Calculated properties

Crystal	Symmetry	experimental value	Functional	Volume per atom [Å³/atom]
BN	P-6m2	BN (F-43m): volume = 5.91 Å³/atom (diffraction)	GFN1-xTB (tight binding)	9.3